First-principles data

SrSn3S4 (#6) by r2SCAN+rVV10 → calculated band gap Eg 0.87 eV
Y2ScN3 (P-3m1), (10-12) surface by the study of adsorption in HSE06 (starting from r2SCAN+rVV10's structures) → E_ads of CO (HSE06) -1.45 eV
Hf3AlO (#63) by r²SCAN → density 11.66 g/cm³, energy above the convex hull of competing phases 54 meV atom⁻¹, cohesive energy 6.41 eV per atom, density of states at the Fermi level 0.47 per eV per atom
Gd3ONSe2 (#12) by HSE → calculated smallest valence-to-conduction band separation at the same k-point 2.77 eV, calculated Eg (with SOC) 2.68 eV
ScNbNi2Sn2 (I-42d), (110) surface, no spin by r²SCAN → surface energy 1.99 J/m²
K3W2N5 (I41) by r²SCAN → density 4.71 g/cm³, energy above the convex hull of competing phases -28 meV atom⁻¹, cohesive energy 4.88 eV per atom
Cu2InTe3 (Cc) by r2SCAN+rVV10 → lowest formation energy of an AB + BA antisite defect pair 0.26 eV
Zr2AlN MAX phase, neutral N monovacancy by r²SCAN → vacancy-induced Δμ_tot 0.00 μ_B
Nb4ZnGaC2 (#187), (0001) slab by RPA, on RPBE's structures → CO adsorption energy (RPA) -2.19 eV
La2MgIrO6 (P21/c) by r²SCAN → B0 159 GPa
Sr2CoTeO6 (#14), neutral O monovacancy by r2SCAN+U → vacancy-induced Δμ_tot 0.00 μ_B
In2(N2H6)F8·2H2O (#2) by r2SCAN+rVV10 → V/N 9.2 Å3/atom; vs experimental value: volume 9.39 Å³/atom (diffraction)